Calculated properties

## C2 Si1 Ti1 [P3m1], +1% uniaxial strain along [0001]
GLLB-SC results
mh* (harmonic average over directions): 0.569 mₑ

## I1 In1 [Cmcm], at 1 GPa
PET-OMAD-S (machine-learned potential) results
remark: without LO-TO splitting
highest-frequency Γ mode without LO–TO splitting: 98 cm-1

## C2 Ta2 Ti1 V1 [P3m1]
DFT (PBEsol) results
volumetric mass density: 10.60 g cm⁻³
average distance from each atom to its closest neighbor: 2.115 Å
lattice parameter a: 3.025 Å
lattice constant c: 9.586 Å
average nearest-neighbor distance at the 3-coordinate Ti site: 2.125 Å

## MgSiO3 ilmenite, at 12 GPa
PET-OMAD-S (machine-learned potential) results
bulk modulus B0: 251 GPa
experiment: MgSiO3 (ilmenite, R-3) at ambient pressure: bulk modulus = 212 GPa (Brillouin scattering)

## wurtzite InN [P63mc], -1.6% biaxial strain in the (0001) plane
DFT (PBEsol) results
bulk modulus B0: 148 GPa
experiment: InN (wurtzite, P63mc): bulk modulus = 125.5 GPa (fitted with unusually high pressure derivative 12.7, angle-dispersive X-ray diffraction)

## Al5 W1 [P6322]
PET-OMAD-S (machine-learned potential) results
elastic stiffness constant C44: 107.2 GPa
Poisson's ratio from the Hill-averaged bulk and shear moduli: 0.214
polycrystalline longitudinal sound velocity: 6.847 km/s
speed of sound (shear waves, polycrystal): 4.131 km/s
Debye temperature from elastic wave velocities: 550.0 K

## cubic GaSb, +2% uniaxial strain along [001]
PW91 results
strain-induced change in total energy: 1.863 meV/atom
uniaxial stress (+ tensile, − compressive): 1.112 GPa

## Hf1 N2 Ti1 [R3m]
PET-OMat-S (machine-learned potential) results
mean atomic volume: 13.5 A^3/atom

## face-centered cubic Pt
MEAM (force field) results
VRH shear modulus G: 66.23 GPa
VRH-averaged elastic modulus E: 184.6 GPa
elastic stiffness constant C11: 358.6 GPa
elastic stiffness constant C12: 254.6 GPa
elastic stiffness constant C44: 77.83 GPa
Poisson's ratio from the Hill-averaged bulk and shear moduli: 0.394
experiment: shear modulus = 64 GPa (approximate, depends on sample preparation), Young's modulus = 165 GPa (298 K), C11 = 346.7 GPa (cubic, single crystal), C12 = 250.7 GPa (fcc, 298 K), C44 = 76.5 GPa (fcc), Poisson's ratio = 0.38 (fcc)

## δ-WN
SevenNet-0 (machine-learned potential) results
mean atomic volume: 10.4 A^3/atom
experiment: volume = 10.23 Å³/atom (diffraction)

## cubic Laves phase LaAl2 [Fd-3m]
DFT (PBEsol) results
DOS within ~0.2 eV of EF: 0.642 states/eV per atom
VRH shear modulus G: 48.63 GPa
VRH-averaged elastic modulus E: 119.0 GPa
elastic stiffness constant C11: 146.5 GPa
elastic stiffness constant C12: 34.36 GPa
elastic stiffness constant C44: 44.21 GPa
experiment: C11 = 144 GPa

## α-PbO2-type TiO2
GFN1-xTB (tight binding) results
mean atomic volume: 9.2 A^3/atom
experiment: TiO2 (P42/mnm): volume = 10.41 Å³/atom (diffraction)